First-principles data

r²SCAN gives Y₃SiC in Pm-3m, no. 221 (remark: without LO-TO splitting) a highest-frequency Γ mode without LO–TO splitting of 448 cm^-1. CHGNet 0.3.0 (machine-learned potential) predicts that InGaPAs in R3m (-4.5% biaxial strain in the (0001) plane) (remark: without LO-TO splitting) has a highest-frequency Γ mode without LO–TO splitting of 278 cm^-1. HSE06+D3 gives β-InSe in P6₃/mmc, no. 194 ([11-20] axis strained uniaxially by +1%) (remark: without LO-TO splitting) a highest-frequency Γ mode without LO–TO splitting of 228 cm^-1. Measurements on unstrained InSe (P63/mmc) find a highest zone-centre phonon of 227 cm⁻¹ (micro-Raman at room temperature). r2SCAN+D4 predicts that ordered Cs₀.₅Rb₀.₅TlHgS₂ in P2, no. 3 (biaxial ε_∥ = +1%, (001) plane) (remark: without LO-TO splitting) has a highest-frequency Γ mode without LO–TO splitting of 352 cm^-1. r²SCAN predicts that FrScTe₂ in P6₃/mmc, no. 194 (remark: without LO-TO splitting) has a highest-frequency Γ mode without LO–TO splitting of 240 cm^-1. PET-OMat-S (machine-learned potential) gives CoNiCuGa2 in P3m1 (remark: without LO-TO splitting) a highest-frequency Γ mode without LO–TO splitting of 290 cm^-1. MACE-MPA-0 (machine-learned potential) gives MnSb₂ in I4/mcm, no. 140 (remark: without LO-TO splitting) a highest-frequency Γ mode without LO–TO splitting of 123 cm^-1. GGA-PBEsol predicts that Na2SnH6 in Fm-3m (remark: without LO-TO splitting) has a highest-frequency Γ mode without LO–TO splitting of 1505 cm^-1. GGA-PBEsol gives Hg₃AsClI₂ in Pm, no. 6 (remark: without LO-TO splitting) a highest-frequency Γ mode without LO–TO splitting of 219 cm^-1. r²SCAN predicts that TiPd₄ in I4/m, no. 87 (remark: without LO-TO splitting) has a highest-frequency Γ mode without LO–TO splitting of 195 cm^-1. r²SCAN predicts that Y2S3 in R-3 (on the lattice of Sc2S3) (remark: without LO-TO splitting) has a highest-frequency Γ mode without LO–TO splitting of 416 cm^-1. GGA-PBEsol gives Ni₃InSn₂ in P6/mmm, no. 191 (biaxial ε_∥ = +1.5%, (0001) plane) (remark: without LO-TO splitting) a highest-frequency Γ mode without LO–TO splitting of 251 cm^-1. GGA-PBEsol predicts that ordered Ge₁.₅Si₁.₅C in Cm, no. 8 (remark: without LO-TO splitting) has a highest-frequency Γ mode without LO–TO splitting of 743 cm^-1. r²SCAN predicts that CdAl₂O₄ in P-42m, no. 111 (remark: doubtful: two programs disagree under PBEsol; without LO-TO splitting) has a highest-frequency Γ mode without LO–TO splitting of 734 cm^-1. r²SCAN predicts that Li₆OTe₂ in P-3m1, no. 164 (remark: without LO-TO splitting) has a highest-frequency Γ mode without LO–TO splitting of 522 cm^-1. LDA predicts that SrSc2TiO6 in P-3m1 (remark: without LO-TO splitting) has a highest-frequency Γ mode without LO–TO splitting of 805 cm^-1. GGA-PBEsol gives TiV₂Co₆Sn₃ in Immm, no. 71 (at p = 4 GPa) (remark: without LO-TO splitting) a highest-frequency Γ mode without LO–TO splitting of 278 cm^-1. GGA-PBEsol gives La₆BiSe₁₂ in R-3, no. 148 (remark: without LO-TO splitting) a highest-frequency Γ mode without LO–TO splitting of 186 cm^-1. HSE predicts that SrNiMnZn in R3m, no. 160 (remark: without LO-TO splitting) has a highest-frequency Γ mode without LO–TO splitting of 216 cm^-1. GGA-PBEsol gives wurtzite CdSe ([11-20] axis strained uniaxially by -1.5%) (remark: without LO-TO splitting) a highest-frequency Γ mode without LO–TO splitting of 185 cm^-1. GGA-PBEsol gives ZrTaAlC in P6₃mc, no. 186 (remark: without LO-TO splitting) a highest-frequency Γ mode without LO–TO splitting of 637 cm^-1. r²SCAN gives FeAl in Imma, no. 74 (remark: without LO-TO splitting) a highest-frequency Γ mode without LO–TO splitting of 379 cm^-1. r²SCAN predicts that MoP2 in Cmc21 (-1.5% uniaxial strain along [100]) (remark: without LO-TO splitting) has a highest-frequency Γ mode without LO–TO splitting of 534 cm^-1. EAM (force field) gives NiCuAl₂ in P-6m2, no. 187 (remark: doubtful: it relaxed to a cell whose proportions differ from the given one's by over 8%; without LO-TO splitting) a highest-frequency Γ mode without LO–TO splitting of 295 cm^-1. optB88-vdW predicts that zircon-type ScVO4 in I41/amd (at 8 GPa) (remark: without LO-TO splitting) has a highest-frequency Γ mode without LO–TO splitting of 955 cm^-1. In the lab, ScVO4 (I41/amd) at ambient pressure shows a highest zone-centre phonon of 914.2 cm⁻¹ (powder, Raman). GGA-PBEsol gives TaPt in P4/nmm, no. 129 (remark: without LO-TO splitting) a highest-frequency Γ mode without LO–TO splitting of 181 cm^-1. SevenNet-0 (machine-learned potential) gives HfNH in F-43m, no. 216 (remark: without LO-TO splitting) a highest-frequency Γ mode without LO–TO splitting of 1008 cm^-1. GGA-PBEsol predicts that SC16 GaAs in Pa-3 (remark: without LO-TO splitting) has a highest-frequency Γ mode without LO–TO splitting of 248 cm^-1. When GaAs (F-43m) is measured, the highest zone-centre phonon is 267.5 cm⁻¹ (zone-centre TO phonon). PET-OMat-S (machine-learned potential) predicts that LuAu₂GaS₄ in I-4, no. 82 (remark: without LO-TO splitting) has a highest-frequency Γ mode without LO–TO splitting of 325 cm^-1. GGA-PBEsol predicts that Fe₄Ir in I4/m, no. 87 (uniaxial strain ∥ [110]: +3%, transverse dimensions constant) (remark: without LO-TO splitting) has a highest-frequency Γ mode without LO–TO splitting of 291 cm^-1. GGA-PBEsol gives Ti6HfAl in P-6m2 (-0.5% biaxial strain in the (0001) plane) (remark: without LO-TO splitting) a highest-frequency Γ mode without LO–TO splitting of 290 cm^-1. optPBE-vdW predicts that Ca₂MgNBi in P4/mmm, no. 123 (remark: without LO-TO splitting) has a highest-frequency Γ mode without LO–TO splitting of 404 cm^-1.